Computed values

Q: What does r2SCAN give for Mo24AuSi7 (molybdenum gold silicide) (Im-3)?
A: The heat of formation is -0.27 eV/atom.

Task: estimate the r2SCAN result for nickel in an interstitial position in HfNb5C6 (hafnium niobium carbide) (C2/m).
Answer: Ni–host binding energy for a single guest atom -3.19 eV, ΔV_rel(Ni_i) 15.5 Å³ and change in the cell's net magnetic moment due to a single nickel interstitial 0.00 μ_B

Q: What does r2SCAN+rVV10 give for Sr3Ca2Bi3 intermetallic (P6_3/mcm) (remark: the magnetic order is undecided)?
A: The magnetic moment per atom is 0.12 μB/atom.

Task: estimate the r2SCAN+rVV10 result for Bi2OTe2 (001) (P4/nmm) (remark: the crystal distorts in a learned potential).
Answer: E_vac − E_CBM (semilocal DFT) 4.62 eV and IE (semilocal DFT) 5.23 eV

Task: estimate the r2SCAN result for KZnScS3 (potassium zinc scandium sulfide) (Cmcm).
Answer: ΔE for the lowest-energy site swap of two unlike atoms 1.76 eV

Q: What does HSE06+D3 give for Mg2TeSe (R3m)?
A: The mean atomic volume is 28.4 A^3/atom.

Task: estimate the r2SCAN, with faces that a learned potential relaxed and DFT didn't result for CaZnF4 (calcium zinc fluoride) (I4_1/a).
Answer: E_f (5 nm NP, from slabs relaxed by MLIP, not DFT) -3.337 eV/atom

Task: estimate the r2SCAN0 result for Y8Al7VO24 (yttrium aluminum vanadium oxide) (P-1) (remark: the magnetic order is undecided).
Answer: magnetic moment per atom 0.05 μB/atom

Q: What does r2SCAN give for La4Ir intermetallic (I4_1/amd) (remark: the magnetic order is undecided)?
A: The maximum on-site magnetic moment is 0.06 μ_B, the saturation magnetic polarisation Js is 0.05 T and the absolute spin polarisation at the Fermi level is 16 %.

Task: estimate the r2SCAN+rVV10 result for Be2Sn2As3P (C2).
Answer: interband spacing to the next-higher band at the electron band edge 0.62 eV, minimum energy spacing between the highest and second-highest valence bands near the band edge 0.01 eV, lowest hole effective mass in any crystal direction 0.23 m_e, effective hole mass mh* along the direction of largest mass 0.67 m_e, absolute VBM offset between spin channels 0.00 eV and splitting between the top two valence bands at the VBM 0.01 eV

Task: estimate the a hybrid's calculation of manganese's light (HSE06 ΔSCF on r2SCAN+U's structure, scaled to measurement) result for Mg2Cd3Se5 (Cmc21) (ion: Mn2+).
Answer: Mn²⁺ emission energy 2.213 eV

Task: estimate the r2SCAN result for Mg4Ni5Sb4 (magnesium nickel antimonide) (R3m).
Answer: density ρ 6.57 g/cc, signed distance to the hull of all other phases (positive above) 30 meV/atom, E_coh per atom 3.47 eV/atom and DOS at the Fermi level 0.45 per eV per atom